First-principles data

1. Li4Cr3Ti3Nb2O16 in Cm: r2SCAN+U shear modulus 75 GPa, Young modulus 194 GPa
2. Ca7Ce8Re8CdH48 in F-43m: r2SCAN+U bulk modulus 74 GPa
3. Ba2 Bi1 O6 Y1 in #148: HSE theoretical minimum direct band gap 3.80 eV
4. SrLaFeO4 in P4/nmm: r2SCAN+U ΔEf -2.93 eV per atom
5. BiSbTe3 in R3m, interstitial H: the study of a defect (r2SCAN+rVV10, against HSE06's band edges) defect formation enthalpy at mid-gap EF under the growth conditions most favourable to the defect 1.57 eV
6. (101̄1)-oriented N2 Sr1 Zn2 surface in #164: r²SCAN ionization potential (IP) 3.04 eV
7. cadmium chromate in #88: r²SCAN density 5.38 g cm⁻³, energy above the convex hull of competing phases 33 meV per atom, E_coh 4.31 eV per atom; vs expt.: CdCrO4 (Cmcm): density = 4.42 g/cm³
8. lithium ditungstate in #2: the study of doping limits (r2SCAN, against HSE06's band edges) Fermi-level limit for hole doping, measured upward from the top of the valence band 2.16 eV
9. Co4RuAl in C2/m: r²SCAN maximum local magnetic moment 1.92 μ_B, net magnetization 1.37 T, absolute DOS spin polarization at EF 61 %, energy change from FM to the most stable non-FM ordering 53 meV per magnetic atom
10. Cd1 Ho4 S2 in #63, neutral vacancy on the S sublattice: r²SCAN (remark: 4f moments left out) change in total cell magnetization due to one vacancy 0.00 μ_B
11. Bi2ZnO5 in Pbca: r²SCAN magnetization M 0.00 μB per atom
12. Y2In in Pnma: r²SCAN density 5.61 g cm⁻³, energy above the convex hull of competing phases 11 meV per atom, E_coh 4.03 eV per atom, density of states at the Fermi level 0.73 per eV per atom
13. (010)-oriented Hg2 Mg1 Te3 surface in #9: r²SCAN CH₄ adsorption energy ΔE_ads in the molecular state from r2SCAN -0.14 eV
14. C1 N4 Ti8 in #115, single platinum impurity atom: r²SCAN enthalpy of solution of Pt substituting for Ti 1.48 eV, heat of solution of platinum on the titanium sublattice at the solubility limit 3.53 eV, ΔV per Pt-for-Ti substitution 0.7 Å3
15. BiCu16In8Al7Se16S16 in P1: r2SCAN, over all directions electron band mass 0.21 m₀
16. ordered ScTe₀.₂₅Se₀.₇₅ in #47: r²SCAN theoretical VBM–CBM gap 0.00 eV
17. Fe5Ir7 in Cmmm: r²SCAN ΔEf -0.06 eV per atom
18. sodium indate in #166: r²SCAN bulk modulus 105 GPa
19. δ-TaNi₃: r²SCAN magnetization M 0.00 μB per atom
20. HoBiSe3 in R3m: HSE (remark: 4f levels left out) theoretical minimum direct band gap 1.58 eV
21. Al7 Ti3 in #65: r²SCAN surface energy of the most stable facet and termination 1.37 J m-2, work function of the most stable termination of the lowest-energy surface 4.39 eV
22. Bi1 In1 Te3 in #11, start: r²SCAN: G₀W₀@r2SCAN smallest vertical quasi-particle gap at the G₀W₀ level with an r²SCAN reference 0.78 eV, difference between the direct and fundamental band gaps (G0W0 from r2SCAN) 0.00 eV
23. AuCu3-type YIn₃ in #221: r²SCAN shear modulus 28 GPa, Young modulus 72 GPa
24. Al1 Co2 Tb2 in #71: r²SCAN (remark: 4f moments left out) maximum local magnetic moment 1.19 μ_B, net magnetization 0.00 T, absolute DOS spin polarization at EF 0.00 %, energy change from FM to the most stable non-FM ordering -11 meV per magnetic atom; vs expt.: ordered moment = 8.86 μB (for Tb, give or take 0.15, at 2 K, by neutron diffraction, on a polycrystal)